Computed values

ZrMoWO8 (Cm), -1.5% uniaxial strain along [010] / hybrid DFT (HSE06) / calculated electronic band gap 4.18 eV
thortveitite-type Y2Si2O7 / DFT (r2SCAN) / E_f -3.56 eV per atom
YAuOS (Cmme), +1% biaxial strain in the (001) plane / DFT (PBEsol) (remark: doubtful) / conduction-band effective mass 0.90 m₀
Ba4Hg2AsP3 (P1), Cm order with 31% unlike pairs / DFT (r2SCAN) / total energy minus that of the Cm configuration in which 44% of pairs are unlike 4.874 meV/atom
Hf3Co2Li3 (P-62m) / SevenNet-0 (machine-learned potential) (remark: doubtful: it relaxed to a cell whose proportions differ from the given one's by over 8%; without LO-TO splitting) / maximum zone-center phonon frequency (no LO-TO splitting) 412 cm^-1
TiMnFe2Ir2Al2 (I-4) / rMS-RPBEl / net magnetization 0.39 Bohr magnetons per atom
Nb3SnS5Se3 (P3m1) / r²SCAN+rVV10 / mean atomic volume 21.5 Å³ per atom
Pt2NiCuAl6 (P3m1), on the lattice of Pt2NiAgAl6 / vdW-DF2 / mean density of states in a window of roughly ±0.2 eV centred on EF 0.200 states/eV per atom
CdPb4SSe4 (I4/m) / DFT (r2SCAN) (remark: doubtful) / conduction-band effective mass 0.23 m₀
SrAgAs (P-6m2) / TM / E_f -0.73 eV per atom
C15Bi2O15W3 (P-1), at 0.5 GPa / r²SCAN+rVV10 / relative volume change -3.735 %
NiB (Cmcm) / MN15-L / mean density of states in a window of roughly ±0.2 eV centred on EF 0.272 states/eV per atom / avg. Fermi velocity vF 4.849 10⁵ m/s
FePdSe4 (P-1) / HISS / mean density of states in a window of roughly ±0.4 eV centred on EF 0.382 states/eV per atom
TiMo2TaS8 (P-6m2) / DFT (r2SCAN) (remark: doubtful: it includes the strain energy of another functional's geometry) / E_f -1.11 eV per atom
In2Al4N5P (P3m1) / MACE-MPA-0 (machine-learned potential) / mean atomic volume 13.6 Å³ per atom
Ti4Co3IrSb4 (P-43m) / GW (G0W0@HSE06) / absorption edge at α = 10 μm⁻¹ 2.563 eV / reflectance at 589 nm 42.66 % / index of refraction n for 589 nm light 4.767 / k (589 nm) 0.018 / index of refraction n for 193 nm light 2.114 / k (193 nm) 2.341
Kr (P63/mmc), +1% uniaxial strain along [1-100] / ωB97X / calculated min. direct gap 12.91 eV [measured: unstrained Kr (solid, Fm-3m): band gap 11.7 eV]
RuFeCoGa (F-43m) / DFT (r2SCAN) / E_f -0.23 eV per atom
Ta2Nb4FeIr (Pm) / MACE-MPA-0 (machine-learned potential) / Voigt–Reuss–Hill shear modulus 68.63 GPa / Young's modulus (Voigt–Reuss–Hill average) 185.4 GPa / ν (Hill average) 0.351 / longitudinal wave velocity of the polycrystalline aggregate 4.977 km s⁻¹ / transverse elastic wave velocity in the polycrystal 2.385 km s⁻¹ / Debye temperature from elastic wave velocities 311.2 K
Cr2OSBr2 (Pmmn), at 0.5 GPa / hybrid DFT (HSE06) / maximum site-projected spin moment 3.058 Bohr magnetons
IrMgIn3 (Pm-3m) / PET-OMat-S (machine-learned potential) / mean atomic volume 28.4 Å³ per atom
PdS2Cl6 (P-1) / hybrid DFT (HSE06) / calculated min. direct gap 2.874 eV
Heusler Ni2CuSn / PET-OMat-S (machine-learned potential) / mean atomic volume 13.3 Å³ per atom [measured: volume 13.05 Å³/atom (diffraction)]
ordered YIn0.5Ga0.5 (P4/mmm) / DFT (r2SCAN) / mean atomic volume 24.6 Å³ per atom